| compound | symmetry | case | functional | remark | result | measured |
|---|---|---|---|---|---|---|
| MgPb | Pmma | (100) surface, 8.0 Å film | PBE+D3(BJ) | doubtful: it includes the strain energy of another functional's geometry | specific surface energy 0.61 J/m2 | - |
| MgCdSTe | P3m1 | (11-20) surface, 8.6 Å film | PBE+D3(BJ) | - | computed energy gap 1.95 eV | - |
| TiWAl₆ | P4/mmm | neutral point defect Cᵢ, supercell of 32 atoms | r²SCAN | - | DOS within ~0.4 eV of E_F 0.285 states/eV per atom | - |
| InAlPSb | P3m1 | - | GGA-PBEsol | without LO-TO splitting | ω_max(Γ) 405 1/cm | - |
| NbW₂Si₆(110) surface | C2/m | film 8.6 angstroms in thickness | GGA-PBEsol | doubtful: it includes the strain energy of another functional's geometry | specific surface energy 2.56 J/m2 | - |
| γ′-TiNi₃(111) surface | - | film 6.2 angstroms in thickness | LDA | - | work function Φ 5.15 eV | - |
| CuCoAl₂(110) surface | P4/mmm | film 6.0 angstroms in thickness | RPBE | doubtful: it includes the strain energy of another functional's geometry | specific surface energy 1.29 J/m2 | - |
| Mg₃Zn₂O₅(100) surface | C2/m | film 13.0 angstroms in thickness | GGA-PBEsol | - | specific surface energy 2.61 J/m2 | - |
| HfZrO₄ (hafnium zirconate) | Pc | (010) surface plane, film 15.7 angstroms in thickness | GGA-PBEsol | - | ionization potential (IP) 7.31 eV | - |
| NiCdSn2 | P-3m1 | - | PET-OMat-S (machine-learned potential) | - | C44 28.84 GPa; Hill-averaged Poisson ratio 0.306; longitudinal wave velocity of the polycrystalline aggregate 3.625 km/s; transverse elastic wave velocity in the polycrystal 1.916 km/s; Debye characteristic temperature from elastic data 227.8 K | - |
| Zr2NbCN2 | Imm2 | (010) surface, 9.1 Å film | optB88-vdW | - | work function Φ 3.08 eV | - |
| ZrO2 | Pca21 | (100) surface, 10.5 Å film | PW91 | - | ionization potential (IP) 7.36 eV | - |
| Al6As5P | Cm | - | PET-OMat-S (machine-learned potential) | - | polycrystalline shear modulus in the Voigt-Reuss-Hill approximation 40.87 GPa; Young's modulus (Voigt–Reuss–Hill average) 102.6 GPa; maximum phonon frequency at Γ (simulation cell) 397.0 1/cm; Hill-averaged Poisson ratio 0.255; H_V (empirical estimate) 6.171 GPa; longitudinal wave velocity of the polycrystalline aggregate 6.045 km/s | - |
| Mo₃SSe₄Te | Cm | ultrathin sheet, number of layers: 2 | PBE+D3(BJ) | doubtful | EA 4.42 eV | - |
| AlTaO₄ (aluminum orthotantalate) | Pbcn | (010) surface plane, film 5.6 angstroms in thickness | AM05 | - | ionization potential (IP) 7.43 eV | - |
| MgSiO₃ (magnesium metasilicate) | C2/m | - | GGA-PBEsol | - | separation of the closest pair of atoms 1.624 Å | - |
| C | R-3m | sheet, 2 layers | LDA | doubtful | work function Φ 4.50 eV | C (graphene, P63/mmc): work function 4.5 eV (monolayer, UPS) |
| PtNi4 | C2/m | - | MACE-MPA-0 (machine-learned potential) | - | V/N 12.2 Å^3/atom | - |
| Ga₄Se₃S | P3m1 | point defect N(S), site fraction 1/4 | MACE-MPA-0+D3(BJ) (machine-learned potential) | - | substitution energy E_sub 2.34 eV | - |
| PtPdGe₂(100) surface | Pmn2₁ | film 9.1 angstroms in thickness | PW91 | doubtful: it includes the strain energy of another functional's geometry | specific surface energy 1.15 J/m2 | - |
| GeSiCSn(112̄0) surface | R3m | film 3.8 angstroms in thickness | GGA-PBE | - | EA 4.02 eV | - |
| In₂GaAl₂As₅ | R3m | - | GGA-PBEsol | - | polycrystalline shear modulus in the Voigt-Reuss-Hill approximation 33.67 GPa; Young's modulus (Voigt–Reuss–Hill average) 85.94 GPa; C11 114.2 GPa; C12 40.67 GPa; C13 34.97 GPa | - |
| Al₂O₃ (aluminum(III) oxide) | R3̄ | (112̄0) surface plane, film 7.2 angstroms in thickness | LDA | - | ionization potential (IP) 7.63 eV | - |
| YCN | C2/m | (010) surface, 3.7 Å film | r²SCAN | - | EA 4.09 eV | - |